DFT results

* Ag3AuTe2 in I4132: HSE calculated least direct gap 0.63 eV, calculated band gap with spin-orbit coupling 0.53 eV, calculated least direct gap with spin-orbit coupling 0.58 eV; vs lab value: band gap = 0.58 eV (cubic petzite, powder, 300 K, UV-Vis-NIR diffuse reflectance)
* Pd5Rh in P4/mmm: r²SCAN mean spins with what they induce (Rh) 1.29 μB
* Ag3La4Zn2 in P-3m1: r²SCAN interband ε2 (3 eV) 8.0, interband ε2 (5 eV) 4.9
* CrS4Se2W2 in R3m: r²SCAN+rVV10 elastic constant (C11) 208 GPa, elastic constant (C12) 53.4 GPa, elastic constant (C13) 10.3 GPa, elastic constant (C33) 45.6 GPa, elastic constant (C44) 13.3 GPa, elastic constant (C14) 1.2 GPa
* Hf2Ti3N4 in P-3m1: r²SCAN mean Bader basin volume (Hf) 10.6 Å³, mean Bader basin volume (Ti) 11.7 Å³, mean Bader basin volume (N) 11.7 Å³
* NbSc5 in Cmmm: r²SCAN mean spins within spheres (Nb) 0.17 μB
* La3MgO in Cmmm: r²SCAN+rVV10 states at the Fermi level per eV per atom of its element (La 5d) 0.97, states at the Fermi level per eV per atom of its element (La 4f) 0.10, states at the Fermi level per eV per atom of its element (O 2p) 0.050
* CaSe8Ti4 in R-3m: r²SCAN elastic constant (C11) 105 GPa, elastic constant (C12) 22.7 GPa, elastic constant (C13) 18.4 GPa, elastic constant (C33) 45.5 GPa, elastic constant (C44) 18.7 GPa, elastic constant (C14) -8.4 GPa